DFT results

crystal & symmetry & case & expt. & method & remark & result \\
\hline
YWC2 & Pnma & B substituting for C (next to 2 W), 1 in 16 & - & GGA-PBEsol & - & energy of substitution 0.5 eV \\
ThPd₂Ge₂ & - & film, in (100) orientation,, thickness of about 8 Å, with substitution of the outermost Ge by Sn & - & GGA-PBEsol & - & theoretical band gap E_g 0.0 eV \\
Co2Pt2NiAl & P4mm & (110) surface, 7.6 Å film & - & r²SCAN & - & average nearest-neighbor distance ⟨d_NN⟩ 2.498 Å; film thickness measured between the outermost atomic centers 6.121 Å; minimum atomic pair distance r_min 2.338 Å \\
Zr₂TiSn₂Se₁₀ & C2/m, No. 12 & - & - & r²SCAN & - & theoretical band gap E_g 0.4 eV \\
Ir₂PtNiAl₄ & P4mm, No. 99 & Ru atom occupying an Ir lattice site (Ru_Ir) (8-fold site), substituted fraction x = 1/8 & - & OFR2 & - & electronic density of states near the Fermi level (within about 0.4 eV) 0.306 states/eV per atom \\
CoPt₃ & P4/mmm, No. 123 & - & CoPt3 (Pm-3m): ordered moment = 1.64 μB (for Co, polarized neutron diffraction) & GGA-PBEsol & - & single-crystal elastic constant C12 147.6 GPa; single-crystal elastic constant C13 209.3 GPa; single-crystal elastic constant C33 359.9 GPa; single-crystal elastic constant C44 113.8 GPa; largest on-site spin moment 1.945 μB; Poisson's ratio ν_H in the Hill approximation 0.331 \\
ScBiRu₂O₆ & R3, No. 146 & neutral vacant O site (Va_O) (3-fold site), 30-site supercell, all Δμ = 0 relative to the elemental phases & - & r²SCAN & - & defect formation energy 3.9 eV \\
Ca₂ZrPd₉ & P4/mmm, No. 123 & neutral vacant Pd site (Va_Pd) (site 2 of 4), 24-site supercell, all Δμ = 0 relative to the elemental phases & - & HSE & doubtful: it includes the strain energy of another functional's geometry & defect formation energy 1.0 eV \\
(101)-oriented Ir₃Ge surface & I4/mcm, No. 140 & film thickness 6.6 Å & - & r2SCAN+SOC & - & vacuum work function 5.0 eV \\
VGa₄ & Im3̄m, No. 229 & - & - & PBEsol+DMFT & - & theoretical band gap E_g 0.0 eV \\
ZrTi₂SiO₈ & Cmmm, No. 65 & neutral vacant Si site (Va_Si), 48-site supercell, all Δμ = 0 relative to the elemental phases & - & r²SCAN & - & defect formation energy 14.1 eV \\
Mg₂PN₃ & Cmc2₁, No. 36 & Co atom occupying a P lattice site (Co_P), substituted fraction x = 1/6 & - & r²SCAN & doubtful & energy of substitution 5.3 eV \\
Ca₂Pd₂Au₃ & C2/m, No. 12 & - & - & SevenNet-l3i5 (machine-learned potential) & - & cell volume per atom 21 Å^3/atom \\
PtPdAgGa & P4mm, No. 99 & Al atom occupying a Ga lattice site (Al_Ga), substituted fraction x = 1/8 & - & GGA-PBEsol & - & electronic density of states near the Fermi level (within about 0.4 eV) 0.261 states/eV per atom \\
YCu2O4 & I41/a & - & - & GGA-PBEsol & - & electronic density of states near the Fermi level (within about 0.4 eV) 0.397 states/eV per atom; spin polarisation near the Fermi level 23.92 %; largest on-site spin moment 0.229 μB \\
MgB₇ (magnesium heptaboride) & Imma, No. 74 & Y atom occupying a Mg lattice site (Y_Mg) (12-fold site), substituted fraction x = 1/4 & - & r²SCAN & - & energy of substitution 1.2 eV \\
Ag₉Cu₉Al₁₆In₂ & Cm, No. 8 & intermediate pair configuration & - & PET-OMat-S (machine-learned potential) & - & binding energy E_b of the defect pair (negative for attraction) -0.089 eV \\
(110)-oriented Mg₅Hf₃ surface & P4/mmm, No. 123 & film thickness 6.6 Å & - & MS0 & - & vacuum work function 3.5 eV \\
(001)-oriented Ta₃Ga₂N surface & P4₁32, No. 213 & film thickness 3.5 Å & - & HSE & - & electronic density of states near the Fermi level (within about 0.2 eV) 0.430 states/eV per atom \\
(112̄0)-oriented MgPbSnS₃ surface & P3m1, No. 156 & film thickness 7.9 Å & - & r²SCAN & - & electron affinity 3.2 eV \\
In5Al2As4Sb3 & Cm & - & - & HSE & - & theoretical HOMO-LUMO energy gap ΔE_HL 0.054 eV \\
FePd₅ & - & film, in (010) orientation,, thickness of about 11 Å, with substitution of the outermost Pd by Pt & - & r²SCAN & - & vacuum work function 5.4 eV \\
Pb2Sn2S3Te & P-1 & neutral Sn vacancy, 32-atom cell & - & HSE & - & theoretical largest E_g near the Fermi energy 0.443 eV; theoretical HOMO-LUMO energy gap ΔE_HL 0.205 eV \\
L10 PtMn & - & Cr atom occupying a Pt lattice site (Cr_Pt), substituted fraction x = 1/16 & - & DFT-LDA & - & electronic density of states near the Fermi level (within about 0.4 eV) 0.822 states/eV per atom; spin polarisation near the Fermi level 5.78 %; total spin moment per cell 3.203 μB; largest on-site spin moment 3.183 μB \\